Q: What does r2SCAN give for CrPt2Al4 (R-3m)?
A: The abs(m_spin) on Cr (SOC) is 3.12 μ_B.

Task: estimate the r2SCAN result for Ag15InGa4 (P4/mmm).
Answer: mean Bader atomic volume of silver 17.6 Å3, mean Bader atomic volume of indium 18.2 Å3 and mean Bader atomic volume of gallium 15.7 Å3

Q: What does r²SCAN+rVV10 give for K3Cu2PuCl9 (C2/m)?
A: The E_f is -1.81 eV per atom.

Q: What does r2SCAN give for Sc5Pd2 (Ibam)?
A: The shortest Sc–Pd distance is 2.61 Å.

Task: estimate the r2SCAN result for CrFeAl2 (Fm-3m).
Answer: modulus of rigidity (G) 96.0 GPa, elastic modulus (E) 230 GPa, Poisson's ratio 0.20, crystal density 5.23 g/cm^3, inverse volume compressibility 127 GPa and universal elastic anisotropy (AU) 1.1

Q: What does r2SCAN give for Mg2RhSi (P63/mmc) (remark: metallic, and in good metals electrons carry most of the heat)?
A: The K/G is 1.50, the longitudinal speed of sound is 6.51 km s⁻¹, the S-wave velocity VS is 3.86 km s⁻¹, the vm is 4.28 km s⁻¹, the characteristic Debye temperature Θ is 499 K and the minimum lattice thermal conductivity κ_min is 1.2 W m-1 K-1.

Q: What does r2SCAN give for Li2Ga2GeS6 (Fdd2)?
A: The electron effective mass m* is 1.70 m_0.

Task: estimate the r²SCAN+rVV10 result for alpha-caesium tetraiodocadmate.
Answer: band-gap shift per unit pressure -156 meV/GPa, calculated dE_g/d ln V 1.60 eV, calculated volume deformation potential of the minimum direct band gap 1.60 eV and inverse volume compressibility 10.3 GPa

Q: What does r²SCAN+U give for KTi2F7 (P2/m)?
A: The K 3p electron count per atom (filled states) is 6.0, the K 3p-band center vs. VBM (occupied states) is -13.17 eV, the Ti 3d electron count per atom (filled states) is 1.9, the Ti 3d-band center vs. VBM (occupied states) is -3.56 eV, the F 2p electron count per atom (filled states) is 5.6 and the F 2p-band center vs. VBM (occupied states) is -5.67 eV.

Q: What does r2SCAN give for Ta5WAs2 (Immm)?
A: The modulus of rigidity (G) is 79.6 GPa, the elastic modulus (E) is 211 GPa, the Poisson's ratio is 0.32, the crystal density is 14.6 g/cm^3, the inverse volume compressibility is 195 GPa and the universal elastic anisotropy (AU) is 0.30.

Q: What does r²SCAN+U give for Na2Ce2TiSiO6(CO3)2 (P-1)?
A: The atomic volume is 12.2 Å3/atom.
When Na2Ce2TiSiO6(CO3)2 (P-1) is measured, the volume is 12.24 Å³/atom (diffraction).

Q: What does r2SCAN give for LiMgPdSb (F-43m)?
A: The imaginary part of the interband dielectric function at 3 eV is 25 and the imaginary part of the interband dielectric function at 5 eV is 7.8.

Task: estimate the HSE06 result for Cu3Se2Cl2 (P2/m).
Answer: max. abs. magnetic moment per Cu atom (within atomic spheres) 0.15 μ_B

Q: What does r2SCAN give for Sr2Pt3AgSn4 (P-4m2)?
A: The shortest Pt–Sn distance is 2.65 Å, the shortest Ag–Sn distance is 2.73 Å and the shortest Sr–Pt distance is 3.54 Å.

Task: estimate the r²SCAN+rVV10 shifted to the HSE06 gap result for C13H19NO3 (P21).
Answer: nb(589 nm) 1.63, refractive index at 589 nm for light polarized at 19° to a 1.70 and 589 nm refractive index for polarization 21° off the c-axis 1.80

Task: estimate the r2SCAN result for Y3Rh7Cu2 (R-3m).
Answer: 4d-projected local density of states at the Fermi level per eV per yttrium atom 0.26, 4d-projected local density of states at the Fermi level per eV per rhodium atom 0.75 and 3d-projected local density of states at the Fermi level per eV per copper atom 0.22

Task: estimate the r2SCAN result for LaRuGa (Pnma).
Answer: hyperbolic spectral bandwidth Δ(ħω) 0.00 eV and mean imaginary part of the interband dielectric function from 800 to 2500 nm 47

Q: What does r2SCAN give for KNaMnH9 (Pnma)?
A: The me* (DOS) is 5.9 m_0, the Nc at 300 K is 3.6e+20 cm⁻³, the energy separation to the next conduction band is 0.00 eV, the hole effective mass mh* is 6.5 m_0, the hole DOS effective mass is 11 m_0 and the 300 K effective density of valence-band states NV is 9.5e+20 cm⁻³.

Task: estimate the r2SCAN result for AgMnOTe (P4/nmm).
Answer: largest on-site spin moment (sphere-integrated) 3.73 μ_B

Task: estimate the r²SCAN shifted to the HSE06 gap result for SrPtOsO6 (P312).
Answer: calculated blueshift of the absorption onset from the bandgap 0.25 eV, threshold energy for direct absorption of 10 per micrometer 1.46 eV, α_dir(589 nm) 0.11 per μm and η_max of an ideal 0.5 μm thick solar cell (direct transitions only) 22.5 %

Q: What does r2SCAN give for zinc orthosilicate-IV?
A: The bulk modulus B is 121 GPa.

Task: estimate the r²SCAN+rVV10 result for C6H4S4 (P21/c).
Answer: shortest C–H distance 1.08 Å, nearest-neighbour spacing d(C–C) 1.34 Å and shortest C–S distance 1.74 Å

Task: estimate the r²SCAN+rVV10 result for C10H10Cl6N2Pt (Ibam).
Answer: average Bader charge of N -1.36 e, average Bader charge of H 0.23 e, average Bader charge of Pt 1.07 e, average Bader charge of C 0.20 e and average Bader charge of Cl -0.46 e

Task: estimate the r2SCAN result for Co5Si (Cmmm).
Answer: main component Vzz of the EFG tensor at Si 1.51 ×10²¹ V/m² and ηQ(Si) 0.21